Simulation summary

Task: estimate the r²SCAN+rVV10 result for rhombohedral CaMnSiCO6 (R3, no. 146).
Answer: highest spin magnetic moment among all atomic sites 4.385 μB and formation energy referenced to the R-3 phases of CaMnC2O6 and CaMnSi2O6 32.31 meV per atom

Experimentally, Mn3V2O8 (Cmce) has an ordered moment of 3.9 μB (for Mn, 3.04 K, neutron powder diffraction).
Task: estimate the PBE0 result for triclinic Mn3V2O8 (P-1, no. 2).
Answer: highest spin magnetic moment among all atomic sites 4.535 μB